* PdTi (R-3m): DFT-r2SCAN formation energy -0.36 eV atom⁻¹
* beta-Sn3N4, under uniaxial strain of +2% in the [0001] direction, other dimensions fixed: DFT-PBE E_strain 4.916 meV per atom, uniaxial stress (tension positive) 4.387 GPa
* MoSSe (P63mc): PET-MAD-S 1.6+D3(BJ) (machine-learned potential) volume per atom 19.1 Å³/atom
* Cd2STe (Cm): HSE06@PBE computed bandgap 1.10 eV
* HfGeO4 (P-421m): DFT-PBE volume per atom 11.2 Å³/atom; vs observed: HfGeO4 (I41/a): volume 10.34 Å³/atom (diffraction)
* natisite-type TiLi2SiO5: DFT-PBE hole effective mass m_h* harmonically averaged over directions 1.540 m_0
* MoAsBr (P-6m2): rVV10 volume per atom 21.0 Å³/atom
* Ti3Lu4O12 (R-3): DFT-PBE (remark: doubtful) formation energy -3.25 eV atom⁻¹
* Pb3SnCGe3 (Cm): DFT-r2SCAN crystal density 7.370 g/cc, average nearest-neighbor distance ⟨d_NN⟩ 2.438 Å, lattice parameter along the a axis 8.528 Å, lattice parameter b 8.577 Å, lattice parameter c 7.329 Å, cell angle beta (conventional cell) 125.4 deg
* BiLiGe2O6 (P4/mmm): PET-OMat-S (machine-learned potential) min. optical phonon freq. at Γ (imag. as negative) -201.8 cm-1
* Al4AgNiRu2 (R-3m): SevenNet-0 (machine-learned potential) B_0 156 GPa
* Ga2InYN4 (Pmmm), at a pressure of 10 GPa: DFT-PBEsol (remark: doubtful) D(E) averaged from about 0.2 eV below to about 0.2 eV above E_F 0.107 states/eV per atom
* Ga3InAl2As6 (P31m), +0.8% (0001) biaxial strain: GFN1-xTB (tight binding) E_strain 1.214 meV per atom, average in-plane stress (tensile positive) 0.972 GPa
* SnMgSSe (P-6m2), at a pressure of 4.5 GPa: rev-vdW-DF2 volume per atom 26.7 Å³/atom
* WO3 (Cmcm): DFT-PBE (remark: without LO-TO splitting) highest-frequency Γ mode without LO–TO splitting 968 cm-1
* Mg3ZnO4 (C2/m), +0.5% biaxial strain in the (001) plane: rigid-ion Morse (force field) (remark: without LO-TO splitting) highest-frequency Γ mode without LO–TO splitting 691 cm-1
* Sn4Ni3Pt (R3m): DFT-PBE formation energy -0.17 eV atom⁻¹
* tetragonal SnO, +1.6% biaxial (100) strain at constant perpendicular cell length: DFT (LDA) min. optical phonon freq. at Γ (imag. as negative) 110.1 cm-1
* SnTiS4, two-dimensional crystal, uniaxial strain of +1.5% parallel to the shortest primitive vector: DFT-PBEsol electron affinity 6.39 eV
* ordered Sc0.5Al0.5N (C2/m), +0.8% (010) biaxial strain: DFT-PBEsol lattice parameter along the a axis 10.11 Å, lattice parameter b 3.012 Å, lattice parameter c 5.301 Å, crystal density 4.171 g/cc, average nearest-neighbor distance ⟨d_NN⟩ 2.099 Å, shortest N–neighbor distance in the first coordination shell 2.053 Å
* Sn2CuAgNi4 (P4/mmm), -1% (100) biaxial strain: DFT-PBE D(E) averaged from about 0.2 eV below to about 0.2 eV above E_F 0.586 states/eV per atom, E_strain 2.065 meV per atom, average in-plane stress (tensile positive) -2.367 GPa
* 2H-Si0.5Ge0.5: Tersoff (force field) polycrystalline shear modulus in the Voigt-Reuss-Hill approximation 56.95 GPa, isotropic Young's modulus in the Voigt–Reuss–Hill (VRH) scheme 140.0 GPa, relative energy E_rel (reference: Pmma structure) 1.65 meV per atom
* Sn2AuCu2Pd (I4mm): DFT-PBE formation energy -0.15 eV atom⁻¹
* ordered Mg0.5Zn0.5O (Pmm2): DFT-PBEsol B_0 133 GPa
* FeNi (P4/mmm): DFT-PBE D(E) averaged from about 0.2 eV below to about 0.2 eV above E_F 1.155 states/eV per atom, spin polarization near E_F -57.95 %, largest local magnetic moment (spin contribution) 2.519 Bohr magnetons; vs observed: Fe0.5Ni0.5 (alloy, Fm-3m): ordered moment 2.6 μB (for Fe, neutron diffraction and magnetometry)
* GaIn2NAs2 (P3m1), at a pressure of 3 GPa: DFT-r2SCAN D(E) averaged from about 0.2 eV below to about 0.2 eV above E_F 0.154 states/eV per atom
* MgCdTe2 (R3m), -3% biaxial strain in the (0001) plane: DFT-PBEsol hole effective mass m_h* harmonically averaged over directions 0.253 m_0, E_strain 13.52 meV per atom, average in-plane stress (tensile positive) -2.117 GPa
* Mg5S4Se (I4/mmm): revTPSS (remark: doubtful) average electron effective mass 0.34 m_0
* Ga4TeSe2S (P3m1): HSE06@PBE computed minimum direct energy gap 1.001 eV
* KBiO2 (P4mm): revPBE+D3(BJ) (remark: doubtful: the cell is unstable against strain in DFT) second-order elastic constant C11 59.64 GPa, second-order elastic constant C12 100.4 GPa, second-order elastic constant C13 24.48 GPa, second-order elastic constant C33 36.31 GPa, second-order elastic constant C44 26.05 GPa
* anti-CdCl2-type Cs2O (R-3m), -1.5% biaxial strain in the (0001) plane: PET-MAD-S 1.6 (machine-learned potential) (remark: doubtful: it relaxed to a cell whose proportions differ from the given one's by over 8%) E_strain 0.711 meV per atom, average in-plane stress (tensile positive) -0.236 GPa
* Al3GaIn2P2N4 (P1), +3.6% (001) biaxial strain: rev-vdW-DF2 hole effective mass m_h* harmonically averaged over directions 0.303 m_0